DFT results

[DFT-r2SCAN] Al3SiO6F (R3m): V/N = 10.5 Å3/atom
[evGW0] Sr2PCl (R-3m): calculated bandgap energy = 2.86 eV
[DFT-HSE06] LaAuO2 (R-3m): V/N = 19.3 Å3/atom
[DFT-HSE06] K2MnO2 (Immm): maximum local magnetic moment = 2.70 μ_B, net magnetization = 0.00 T, energy gain of the FM state over the most stable alternative spin configuration = -36 meV per magnetic atom
[DFT-r2SCAN] Na3AuO2 (Ibam): ε∞ (r2SCAN) = 4.04
[DFT-PBE] PrCo2Ge2 (I4/mmm): mass density = 7.92 g/cc, decomposition energy (negative if stable) = -51 meV atom⁻¹, N(EF) = 0.68 per eV per atom
[r2SCAN+rVV10] orthorhombic Bi2Se3 (Pnma): mass density = 7.65 g/cc, decomposition energy (negative if stable) = 11 meV atom⁻¹, cohesive energy of the solid = 3.07 eV/atom [lab value: Bi2Se3 (R-3m): cohesive energy = 2.62 eV per atom (heats of formation); Bi2Se3 (tetradymite, R-3m): density = 7.51 g/cm³]
[r2SCAN+U] Li5Fe3O8 (Cmm2): V/N = 10.6 Å3/atom
[DFT-PBE] CoGa3 (P42/mnm): calculated bandgap energy = 0.00 eV [lab value: band gap = 0 eV (tetragonal, a metal, no gap)]
[DFT-PBE] W6PdAl3 (P4/mmm): mass density = 13.70 g/cc, decomposition energy (negative if stable) = 184 meV atom⁻¹, cohesive energy of the solid = 6.49 eV/atom, N(EF) = 0.66 per eV per atom
[DFT-r2SCAN] LiMoSe2 (F-43m): mass density = 6.18 g/cc, cohesive energy of the solid = 3.93 eV/atom
[DFT-r2SCAN] Sr2CmTaO6 (Pc): mass density = 7.90 g/cc, decomposition energy (negative if stable) = 34 meV atom⁻¹, cohesive energy of the solid = 6.55 eV/atom
[r2SCAN+rVV10] NbNi7Te3 (Cmcm): mass density = 8.04 g/cc, decomposition energy (negative if stable) = 45 meV atom⁻¹, cohesive energy of the solid = 4.61 eV/atom, N(EF) = 0.57 per eV per atom
[DFT-r2SCAN] Th2NbVN6 (R3): mass density = 9.09 g/cc, decomposition energy (negative if stable) = 28 meV atom⁻¹, cohesive energy of the solid = 6.69 eV/atom
[DFT-PBE] ScFeCo2 (R-3m): net spin moment = 1.10 μB/atom
[r2SCANh] BaMnF4 (barium manganese fluoride) (Cmc21): Eg (r2SCANh) = 4.71 eV, difference between the direct and fundamental band gaps (r2SCANh) = 0.01 eV
[r2SCAN+rVV10] Rb4Cu4Br8Cl3 (P4/mmm), no spin: elastic shear modulus = 15.7 GPa, tensile modulus = 41 GPa
[DFT-HSE06] RbK2Ag3Sb2 (R-3m): calculated bandgap energy = 1.78 eV
[vdW-DF3-opt2] α-HgI2 (P42/nmc): ΔEf = -0.24 eV/atom [lab value: formation enthalpy = -0.3641 eV/atom (red α, tetragonal)]
[DFT-r2SCAN] NbFe4Al5 (Cmmm): calculated bandgap energy = 0.26 eV
[r2SCAN+rVV10] AgCu(CN)2 (R-3m): net spin moment = 0.00 μB/atom
[r2SCAN+rVV10] Tl2TiBr6 (P21/c): ΔEf = -1.21 eV/atom
[DFT-HSE06] NdTaO4 (neodymium tantalate) (C2/c) (remark: 4f levels left out): calculated direct band gap = 6.00 eV
[r2SCAN+U] K2UTcO6 (Fm-3m): mass density = 6.16 g/cc, decomposition energy (negative if stable) = 10 meV atom⁻¹
[DFT-PBE] RbBSe3 (Cc): net spin moment = 0.00 μB/atom
[DFT-PBE] K4HgP2 (R-3m): V/N = 36.6 Å3/atom [lab value: volume = 35.78 Å³/atom (diffraction)]
[DFT-HSE06] ordered BeBr0.5Cl1.5 (P21): V/N = 27.0 Å3/atom
[DFT-PBE] ZrRuGa (P-62m): elastic shear modulus = 51 GPa, tensile modulus = 139 GPa
[DFT-PBE] YMn3B2 (P6/mmm): mass density = 6.42 g/cc, decomposition energy (negative if stable) = 70 meV atom⁻¹, cohesive energy of the solid = 5.04 eV/atom, N(EF) = 0.67 per eV per atom
[DFT-PBE] OsSbTe (P21/c), spin-unpolarized: calculated bandgap energy = 0.93 eV
[DFT-HSE06] Cs3AgTe (P3m1): calculated direct band gap = 2.39 eV
[G₀W₀@HSE06] Li4O(O2) (R-3m): lowest direct HSE06+G0W0 bandgap = 7.68 eV, minimum direct gap minus fundamental gap (G0W0 on HSE06) = 0.00 eV